At the DFT (LDA) level, SnGe3SSe3 (Pm, monoclinic) (+1.5% uniaxial strain along [001]) shows a volume of 22.2 Å3/atom.
At the DFT-PBE level, kesterite Cu2ZnSnSe4 (I-4) (at 2 GPa) shows a volume of 23.2 Å3/atom. When Cu2ZnSnSe4 (I-42m) at ambient pressure is measured, the volume is 22.93 Å³/atom (diffraction).
At the DFT-PBEsol level, NiMnP (P-62m, hexagonal) (+2.4% biaxial strain in the (10-10) plane) shows a volume of 11.2 Å3/atom.
At the PET-OMat-S (machine-learned potential) level, LiYSi (P-62m, hexagonal) shows a volume of 20.1 Å3/atom.
At the DFT-PBE level, MoHf3N4 (Cmmm, orthorhombic) shows a volume of 11.2 Å3/atom.
At the optB88-vdW level, Nb2LiO5 (Cmmm, orthorhombic) (+0.75% uniaxial strain along [010]) shows a volume of 12.4 Å3/atom.
At the PET-OMAD-S (machine-learned potential) level, Ag2Zr (I4/mmm, tetragonal) shows a volume of 18.3 Å3/atom.
At the PBE+D3(BJ) level, wurtzite indium(III) nitride shows a volume of 15.8 Å3/atom. When it is measured, the volume is 15.39 Å³/atom (diffraction).
At the PET-MAD-S 1.6 (machine-learned potential) level, ordered Si0.5Ge0.5 (Pmma, orthorhombic) (at 6 GPa) shows a volume of 20.0 Å3/atom.
At the PET-MAD-S 1.6 (machine-learned potential) level, NaCuF2 (P4/mmm) shows a volume of 11.6 Å3/atom.
At the PET-OMat-S (machine-learned potential) level, ordered Ta0.75Nb0.25Co2 (R3m, rhombohedral) (+3% biaxial strain in the (0001) plane) shows a volume of 13.2 Å3/atom.
At the MS2 level, TaWCo6 (P-6m2) (no spin) shows a volume of 11.3 Å3/atom.
According to Tersoff (force field), ordered Ge0.125Si0.875 (Amm2, orthorhombic) (-0.5% uniaxial strain along [001]) has a volume of 20.3 Å3/atom.
At the DFT-PBEsol level, Ag3LiH4F8 (R-3m, rhombohedral) (at 1.5 GPa) shows a volume of 12.0 Å3/atom.
At the DFT-PBE level, SnHfSr2O6 (C2/m, monoclinic) (at 8 GPa) shows a volume of 13.2 Å3/atom.
At the PBEsol+D3(BJ) level, RbSnClI2 (P4/mmm) (at 4 GPa) shows a volume of 34.5 Å3/atom.